Computed values

Compound; Space group; System; Theory; Remark; Result; observed
Au2Ca5; C2/c, #15; -1.2% uniaxial strain along [010]; r2SCAN; -; "DOS within ~0.4 eV of EF 0.782 states/eV per atom; strain energy 0.488 meV/atom; uniaxial tensile stress (negative in compression) -0.344 GPa"; -
AsS2; P-3m1; -; r2SCAN+rVV10; -; volume per atom 20.1 Å^3/atom; -
CuH; P6_3mc, #186; -1.2% biaxial strain in the (0001) plane; PBEsol+D3; -; computed band gap 0.38 eV; -
CdZn3Se3Te; R3m; -; SOGGA; -; computed minimum direct band gap 0.440 eV; -
GeSi5; C222, #21; +3% biaxial strain in the (001) plane; PBEsol; -; computed band gap 0.00 eV; -
LaHfP2; R-3m; -; PET-MAD-S 1.6 (machine-learned potential); -; "G_VRH 65.32 GPa; Young's modulus (Voigt–Reuss–Hill average) 160.4 GPa; elastic stiffness coefficient c11 174.0 GPa; elastic stiffness coefficient c12 43.20 GPa; elastic stiffness coefficient c13 70.59 GPa; elastic stiffness coefficient c33 168.7 GPa"; -
HfPbO3; R-3, #148; -; HSE06; doubtful: it relaxed to a cell whose proportions differ from the given one's by over 8%; computed band gap 4.09 eV; HfPbO3 (perovskite, Pbam): band gap = 3.4 eV (optical measurement)
zincblende MnTe; -; -; HSE06; -; largest atomic spin magnetic moment 4.529 μ_B; MnTe (hexagonal NiAs type, P63/mmc): ordered moment = 4.8 μB (for Mn, neutron diffraction)
Ni5PdPtMn; P4/mmm, #123; -; PET-OMat-S (machine-learned potential); -; volume per atom 12.3 Å^3/atom; -
C2Cl6Zn; P2_1/c, #14; at 2 GPa; r2SCAN+D3(BJ); -; volume per atom 21.3 Å^3/atom; -
PbGe3; P-4m2, #115; -; r2SCAN; -; DOS within ~0.2 eV of EF 0.079 states/eV per atom; -
HfBi; P213; -; HSE12; -; lowest zone-center optical phonon frequency (negative if imaginary) 75.04 cm-1; -
CrV8; I4/mmm, #139; -; BEEF-vdW; -; DOS within ~0.2 eV of EF 1.690 states/eV per atom; -
In4Co6AgAu; P3m1, #156; -; r2SCAN; -; net spin moment 0.85 μB/atom; -
Ir6FeTi; P-6m2, #187; -; TPSS; "not the ground state; doubtful: it includes the strain energy of another functional's geometry"; formation energy per atom -0.35 eV atom⁻¹; -
VSe; Cmcm, #63; -; WC; -; largest atomic spin magnetic moment 2.036 μ_B; -